WC run on Ba2Nb5O9 [P4/mmm], +1% biaxial strain in the (001) plane finished: density of states within about 0.4 eV of the Fermi level = 0.211 states/eV per atom
DFT-LDA run on S8W3Zr [P-6m2], in the W3VS8 lattice finished: density of states within about 0.4 eV of the Fermi level = 0.165 states/eV per atom
BEEF-vdW run on AgLa4Ni8PtSb6 [I-42m] finished: density of states within about 0.4 eV of the Fermi level = 0.642 states/eV per atom
DFT (PBEsol) run on Nb2Co4AlGa [P4/mmm], P4/mmm order with 33% unlike pairs finished: density of states within about 0.4 eV of the Fermi level = 0.791 states/eV per atom, energy relative to the P4/mmm order with 100% unlike pairs = 75.85 meV/atom
MS1 run on CGe7Si6 [R3m], at 12 gigapascals finished: density of states within about 0.4 eV of the Fermi level = 0.058 states/eV per atom
MS1 run on AuCu3-type LaSn3 finished: density of states within about 0.4 eV of the Fermi level = 0.555 states/eV per atom
DFT (PBEsol) run on As2Hf3Sb2Zr [P-3m1], +3% equibiaxial strain in (10-10) (remark: doubtful: the average over energy may be far from the value at the Fermi level itself, and can even change the other way) finished: density of states within about 0.4 eV of the Fermi level = 0.284 states/eV per atom
PBEsol+SOC run on CuAu-I-type MnPt (remark: doubtful: the run may have ended in a false, metastable or unconverged electronic or spin state) finished: density of states within about 0.4 eV of the Fermi level = 0.655 states/eV per atom, largest spin moment on one atom = 3.421 μB [observed: ordered moment = 4.3 μB (tetragonal, for Mn, 290 K)]
DFT (PBEsol) run on Ag3Fe3Mn2Pt4 [P2/m] finished: density of states within about 0.4 eV of the Fermi level = 0.976 states/eV per atom, spin polarisation near the Fermi level = -16.60 %, largest spin moment on one atom = 3.554 μB
DFT (PBEsol) run on Al8Cu3NiRu4 [Amm2], -0.5% equibiaxial strain in (010) finished: density of states within about 0.4 eV of the Fermi level = 0.356 states/eV per atom, energy relative to the unstrained cell = 0.632 meV/atom, mean in-plane stress, positive in tension = -1.456 GPa
OFR2 run on Ge4Ni3PtRh4 [P-43m], at 6 gigapascals finished: density of states within about 0.4 eV of the Fermi level = 0.443 states/eV per atom
HSE12s run on B4TaV [Pmma] finished: density of states within about 0.4 eV of the Fermi level = 0.288 states/eV per atom
DFT (PBEsol) run on CrPt [Pmma], -1% equibiaxial strain in (001) finished: density of states within about 0.4 eV of the Fermi level = 0.837 states/eV per atom, largest spin moment on one atom = 1.383 μB, energy relative to the unstrained cell = 4.211 meV/atom, mean in-plane stress, positive in tension = -5.250 GPa [observed: unstrained CrPt (P4/mmm): ordered moment = 2.24 μB (for Cr, neutron diffraction)]
LAK run on lacunar spinel GaS8Ti4 finished: density of states within about 0.4 eV of the Fermi level = 0.647 states/eV per atom
r²SCAN+rVV10 run on HfZrCu2Ga2 [P-6m2], P-6m2 order with 50% unlike pairs finished: density of states within about 0.4 eV of the Fermi level = 0.600 states/eV per atom
HSE06 hybrid DFT run on AgAl4Co2Ir [C2/m], R-3m atomic arrangement finished: density of states within about 0.4 eV of the Fermi level = 0.412 states/eV per atom
HSE06 hybrid DFT run on Bi2Se3Sn3Te3 [C2/m], +1% equibiaxial strain in (010) finished: density of states within about 0.4 eV of the Fermi level = 0.207 states/eV per atom
r2SCAN meta-GGA run on AsIn8P3Sb2 [Pm] finished: density of states within about 0.4 eV of the Fermi level = 0.320 states/eV per atom, shear modulus (Hill average) = 26.42 GPa, Young's modulus (Hill average) = 68.74 GPa, Poisson's ratio (Hill average) = 0.301, longitudinal speed of sound in a polycrystal = 3.790 km/s, transverse speed of sound in a polycrystal = 2.023 km/s
r2SCAN meta-GGA run on GaMn3Se8V [R3m], (0001) biaxial strain, ε∥ = +1%, ε⊥ = 0 (remark: doubtful) finished: density of states within about 0.4 eV of the Fermi level = 0.314 states/eV per atom, spin polarisation near the Fermi level = 31.03 %, largest spin moment on one atom = 3.046 μB
HSE06 hybrid DFT run on Au2FeIn [Pmmm], uniaxial strain ε = +3% along [100] finished: density of states within about 0.4 eV of the Fermi level = 0.307 states/eV per atom, largest spin moment on one atom = 3.393 μB, energy relative to the unstrained cell = 1.377 meV/atom, uniaxial stress, positive in tension = 0.711 GPa
r2SCAN meta-GGA run on Au5Mn2Si [Pbam] finished: density of states within about 0.4 eV of the Fermi level = 0.373 states/eV per atom, spin polarisation near the Fermi level = -27.11 %, largest spin moment on one atom = 4.397 μB
DFT (PBEsol) run on AgPAsN [C2], C2 order with 36% unlike pairs (remark: doubtful: the cells may differ in a second way, such as a distortion that only some of them made, so their differences needn't come from the stated change) finished: density of states within about 0.4 eV of the Fermi level = 0.259 states/eV per atom, energy relative to the I212121 order = 35.54 meV/atom
DFT (PBEsol) run on HgFe [P4/mmm], on the lattice of PtFe finished: density of states within about 0.4 eV of the Fermi level = 1.635 states/eV per atom, largest spin moment on one atom = 2.059 μB, magnetocrystalline anisotropy (positive for an easy axis) = 0.412 meV/atom, magnetocrystalline anisotropy per volume (positive for an easy axis) = 4.963 MJ/m³
DFT (PBEsol) run on Fe3Ir2Ni6Pd [Pmm2], +1.2% equibiaxial strain in (001) finished: density of states within about 0.4 eV of the Fermi level = 1.043 states/eV per atom, spin polarisation near the Fermi level = -28.21 %, largest spin moment on one atom = 2.978 μB, energy relative to the unstrained cell = 3.035 meV/atom, mean in-plane stress, positive in tension = 3.398 GPa
DFT (PBEsol) run on AlMgZr6 [Amm2] finished: density of states within about 0.4 eV of the Fermi level = 0.907 states/eV per atom, energy relative to the P4/mmm order = -1.979 meV/atom
DFT (PBEsol) run on Ba3Al2Se6 [I4/mmm] finished: density of states within about 0.4 eV of the Fermi level = 0.134 states/eV per atom
HSE06 hybrid DFT run on Ba2GeMg6Si2 [Imm2] finished: density of states within about 0.4 eV of the Fermi level = 0.305 states/eV per atom
r2SCAN meta-GGA run on PtSSb [P213], at 6 gigapascals finished: density of states within about 0.4 eV of the Fermi level = 0.392 states/eV per atom
DFT-LDA run on Co8Ga2InTi2Zn3 [I4/mmm] finished: density of states within about 0.4 eV of the Fermi level = 0.529 states/eV per atom
DFT (PBEsol) run on La3Sb5Sc [P63/mcm] (remark: doubtful: the k-mesh, or the interpolation on it, may be too coarse) finished: density of states within about 0.4 eV of the Fermi level = 0.386 states/eV per atom
OFR2 run on Zr3NbMg2C2 [P-6m2] finished: density of states within about 0.4 eV of the Fermi level = 0.678 states/eV per atom
DFT-LDA run on C6H8N8S8 [C2/m], at 3 gigapascals finished: density of states within about 0.4 eV of the Fermi level = 0.124 states/eV per atom